Simulation summary

HSE06+D3(BJ) run on InBi₃Se₆ (R3m) finished: computed electronic band gap = 0.77 eV [experiment: Bi1.5In0.5Se3 (alloy, R-3m): band gap = 0.6 eV (film, optical)]
DFT (r2SCAN) run on AgLiB₂O₄ (I4̄) (remark: without LO-TO splitting) finished: ω_max(Γ) = 957 1/cm
DFT (PBEsol) run on Sc6YBiO12 (R-3) finished: average volume per atom = 12.8 A^3/atom
PBEsol+SOC run on MnTa₃ (P4/mmm) finished: density of states within about 0.2 eV of the Fermi energy = 0.992 states/eV per atom
DFT (r2SCAN) run on CdSr₂BaTe₄ (P2/m) (remark: doubtful) finished: average electron effective mass = 0.16 m0
SCAN+rVV10 run on BiLaO₂Te (I4mm) finished: average volume per atom = 21.0 A^3/atom
MACE-MPA-0 (machine-learned potential) run on MnP-type nickel monosilicide (Pnma) (remark: without LO-TO splitting) finished: ω_max(Γ) = 362 1/cm [experiment: NiSi (Pnma): highest zone-centre phonon = 398 cm⁻¹ (film, Raman scattering at room temperature)]
DFT (PBEsol) run on Sn₃SSe₂ (C2/c) finished: average volume per atom = 25.4 A^3/atom
PET-OMat-S (machine-learned potential) run on In2AlAs2Bi (Imm2) (remark: without LO-TO splitting) finished: ω_max(Γ) = 299 1/cm
DFT (PBEsol) run on Hf4FeNi (P4/mmm) finished: bulk elastic modulus = 146 GPa
hybrid DFT (HSE06) run on AlGa₂N₂P (P3m1), +2% biaxial strain in the (11-20) plane finished: density of states within about 0.2 eV of the Fermi energy = 0.043 states/eV per atom
DFT (PBEsol) run on Y₂SiSe (P4/mmm) finished: density of states within about 0.2 eV of the Fermi energy = 0.216 states/eV per atom, Fermi-surface average of vF = 5.555 10⁵ m/s, arithmetic mean of the Voigt and Reuss shear moduli = 46.41 GPa, Young's modulus (Voigt–Reuss–Hill average) = 116.5 GPa, elastic stiffness constant C11 = 129.0 GPa, elastic stiffness constant C12 = 84.44 GPa
rMS-RPBEl run on CdBeSeTe (Pmm2), +1.5% uniaxial strain along [001] finished: elastic strain energy = 0.875 meV atom⁻¹, uniaxial stress σ (positive in tension) = 0.819 GPa
DFT (r2SCAN) run on Sn4CGe3 (P-4m2) finished: E_f = 0.37 eV/atom
SevenNet-0 (machine-learned potential) run on Zn3CdSe4 (Amm2) finished: max. Γ phonon freq. (computed cell) = 205.8 1/cm, enthalpy of mixing ΔH_mix from the P42/mnm end members CdSe and ZnSe = 11.50 meV atom⁻¹
vdW-DF3-opt2 run on IrCsTe₂ (P6₃/mmc) finished: average volume per atom = 30.7 A^3/atom
DFT (PBEsol) run on Cd2Zn4SeTe5 (P3m1) finished: arithmetic mean of the Voigt and Reuss shear moduli = 19.48 GPa, Young's modulus (Voigt–Reuss–Hill average) = 51.42 GPa, elastic stiffness constant C11 = 75.89 GPa, elastic stiffness constant C12 = 32.88 GPa, elastic stiffness constant C13 = 30.58 GPa
PET-OMAD-S (machine-learned potential) run on Cu₄Hg (I4/m) finished: E_f = 0.06 eV/atom
DFT (PBEsol) run on Sn₂GePb₅ (Cmm2), +3% biaxial strain in the (001) plane finished: average volume per atom = 37.8 A^3/atom
DFT (r2SCAN) run on PtCaBN (P4/nmm), on the lattice of CaNiBN finished: density of states within about 0.2 eV of the Fermi energy = 0.108 states/eV per atom
HSE06+D3 run on MgTe (magnesium telluride) (R3̄m), +1% uniaxial strain along [11-20] finished: c-axis length = 21.39 Å, mass per unit volume = 3.821 g/cm³, average nearest-neighbour interatomic distance = 2.778 Å, minimum distance from Te to its nearest neighbors = 2.778 Å, maximum distance from Te to its first-shell neighbors = 2.880 Å, average transverse strain = -0.361 % [experiment: unstrained MgTe (wurtzite, P63mc): density = 3.85 g/cm³]
hybrid DFT (HSE06) run on V₂HfBaO₈ (P3̄m1) finished: computed electronic band gap = 4.72 eV
DFT (PBEsol) run on ZnCuAgGeS₄ (I4̄) finished: E_f = -0.43 eV/atom
MACE-MPA-0 (machine-learned potential) run on YSrO₄ (Cm) finished: bulk elastic modulus = 80 GPa
HSE06+D3 run on LaFClI (R3m), +0.75% biaxial strain in the (0001) plane finished: length of lattice vector a = 4.257 Å, c-axis length = 21.89 Å, mass per unit volume = 4.643 g/cm³, average nearest-neighbour interatomic distance = 2.805 Å, minimum distance from Cl to its nearest neighbors = 2.974 Å, maximum distance from Cl to its first-shell neighbors = 2.980 Å
DFT (PBEsol) run on Sr₂SeH₂ (P3̄m1) (remark: without LO-TO splitting) finished: ω_max(Γ) = 860 1/cm
DFT (r2SCAN) run on Zn₃Li₂ (P3̄m1) finished: density of states within about 0.2 eV of the Fermi energy = 0.365 states/eV per atom
HSE06+D3(BJ) run on NbSe₂Br₂ (P1̄) finished: average volume per atom = 24.5 A^3/atom [experiment: volume = 26.08 Å³/atom (diffraction)]
Stillinger-Weber (force field) run on wurtzite zinc selenide (P6₃mc), -3% biaxial strain in the (10-10) plane finished: average volume per atom = 22.0 A^3/atom [experiment: unstrained ZnSe (P63mc): volume = 22.39 Å³/atom (diffraction)]
optPBE-vdW run on MnMgO₃ ilmenite (remark: not the ground state) finished: computed electronic band gap = 1.43 eV
rVV10 run on SnSbTe₃ (P2₁/m) finished: average volume per atom = 34.0 A^3/atom
hybrid DFT (HSE06) run on InGa₃PBi₃ (P3m1) finished: computed electronic band gap = 0.00 eV